Task: estimate the r2SCAN meta-GGA result for Pt$_{3}$SSe$_{5}$ [No. 156].
Answer: DOS near E$_{F}$ (about ±0.4 eV) 0.199 states/eV per atom

Task: estimate the DFT (PBEsol) result for a Ga$_{2}$Al$_{3}$P$_{2}$As$_{3}$(010) slab [No. 8] (t$_{film}$ = 4.0 Å).
Answer: calculated E$_{g}$^dir 1.984 eV

Task: estimate the DFT (PBE) result for a neutral K vacancy (VK) (9-fold site) in K$_{3}$P [No. 194] (24-atom supercell, K-rich conditions) (remark: doubtful: it includes the strain energy of another functional's geometry).
Answer: defect formation energy 0.69 eV

Task: estimate the DFT (PBE) result for La4P3N [Pm-3m].
Answer: incompressibility 77 GPa

When bulk CrTaO4 (alloy, P42/mnm) is measured, the band gap is 2.82 eV (UV-vis diffuse reflectance).
Task: estimate the DFT (PBE) result for a CrTaO$_{4}$(100) slab [No. 65] (t$_{film}$ = 9.8 Å).
Answer: calculated band gap E$_{g}$ 0.00 eV

Task: estimate the DFT (PBEsol) result for a neutral Sn antisite on the Cu site (SnCu) in CuInSn$_{2}$P$_{4}$ [No. 82] (supercell of 32 atoms).
Answer: avg. 1NN radial relaxation around the defect (+ outward, − inward) 0.296 Å and maximum host-atom displacement 0.298 Å

Task: estimate the PW91 result for Mg3RuC4 [Immm].
Answer: DOS near E$_{F}$ (about ±0.2 eV) 0.382 states/eV per atom

Q: What does SevenNet-l3i5 (machine-learned potential) give for a substitutional Cl impurity at the O site (ClO) in cubic perovskite SrTiO$_{3}$ (1 out of 24)?
A: The energy of substitution is 3.56 eV.

Task: estimate the DFT (PBE) result for Ga$_{4}$Al$_{2}$N$_{5}$P [No. 156].
Answer: DOS near E$_{F}$ (about ±0.4 eV) 0.053 states/eV per atom

Task: estimate the PET-OMat-S (machine-learned potential) result for Zr$_{5}$C$_{2}$N$_{3}$ [No. 166].
Answer: E$_{form}$ -1.48 eV per atom

Task: estimate the DFT (PBE) result for a Pd$_{2}$InSb(100) slab [No. 31] (t$_{film}$ = 5.9 Å).
Answer: DOS near E$_{F}$ (about ±0.2 eV) 0.556 states/eV per atom

Task: estimate the DFT-LDA result for a substitutional P impurity at the Se site (PSe) (site 2 of 3) in Hf$_{2}$ZrSe$_{6}$ [No. 164] (16.7% P doping) (remark: doubtful).
Answer: net spin magnetisation per cell 0.013 Bohr magnetons and max. atomic spin moment m$_{s}$ 0.005 Bohr magnetons

Experimentally, Ni3Sn (LT, P63/mmc) has a formation enthalpy of -99.6 kJ/mol (298 K, nominal composition Ni0.74Sn0.26, tin solution calorimetry).
Task: estimate the DFT (PBEsol) result for Ni$_{3}$Sn [No. 59].
Answer: E$_{form}$ -0.22 eV per atom

Q: What does DFT (PBEsol) give for Co$_{2}$P [No. 139] (at a (001) biaxial strain of +1.5%)?
A: The lattice constant a is 3.657 Å and the c-axis length is 5.053 Å.

Q: What does PET-MAD-S 1.6 (machine-learned potential) give for the (110) surface of zinc-blende GaSb [F-43m] (13.2 Å film)?
A: The surface energy is 0.57 J/m^2.

Q: What does MACE-MPA-0 (machine-learned potential) give for a neutral N vacancy (VN) (next to 1 Si and 2 Ti) in TiSiN$_{2}$O [No. 1] (30-atom host supercell, chemical potentials taken from the elemental phases)?
A: The defect formation energy is 3.26 eV.